B2 RuZr (space group No. 221) | rVV10 | volume: 17.9 Å³/atom; vs experiment: volume 17.16 Å³/atom (diffraction)
tetragonal Nb5Ge3 | vdW-DF-cx | volume: 16.4 Å³/atom